Crystal & Space group & System & observed & Method & Remark & V/N [Å^3/atom] \\
\hline
HfRh & Pmma & - & HfRh (Pm-3m): volume 16.80 Å³/atom (diffraction) & DFT-HSE06 & - & 17.3 \\
Sc$_3$Zr$_2$Co$_2$ & C2/m & - & - & MACE-MPA-0 (machine-learned potential) & - & 19.6 \\
r-BS & R-3m & - & - & DFT (LDA) & - & 13.0 \\
Au$_6$In$_2$SnSb & Pmm2 & - & - & DFT-r2SCAN & - & 22.2 \\
TaMnIr2 & Pmmm & - & - & PET-OMat-S (machine-learned potential) & not the ground state & 14.7 \\
Co$_5$Si$_3$ & Cmmm & - & - & PET-OMat-S (machine-learned potential) & - & 10.6 \\
Al$_7$AsSb$_6$ & I$\bar{4}$m2 & - & - & MACE-MPA-0 (machine-learned potential) & - & 28.9 \\
Rh4Pt & R-3m & - & - & PET-OMat-S (machine-learned potential) & - & 14.4 \\
Ta7Ge & Pm-3 & - & - & PET-OMat-S (machine-learned potential) & - & 18.1 \\
CoIr3 & Pm-3m & -1.2% biaxial strain in the (001) plane & - & PET-OMAD-S (machine-learned potential) & - & 13.0 \\
gamma-Cu3Sn & Fm-3m & at 12 GPa & Cu3Sn (Cmcm) at ambient pressure: volume 14.29 Å³/atom (293 K, diffraction) & MACE-MPA-0 (machine-learned potential) & - & 13.3 \\
PtGe4S3Te2 & I4mm & - & - & SevenNet-0 (machine-learned potential) & - & 23.6 \\
AgSnBi & P-43m & - & - & DFT-r2SCAN & - & 27.4 \\
CaMgOS & P6$_3$mc & - & - & TM & - & 18.0 \\
Ca2Pt2Hg & Immm & - & - & HISS+SOC & - & 22.3 \\
SrMg$_2$Ir$_4$Si$_4$ & I$\bar{4}$2m & under 5 GPa & - & DFT-r2SCAN & - & 17.4 \\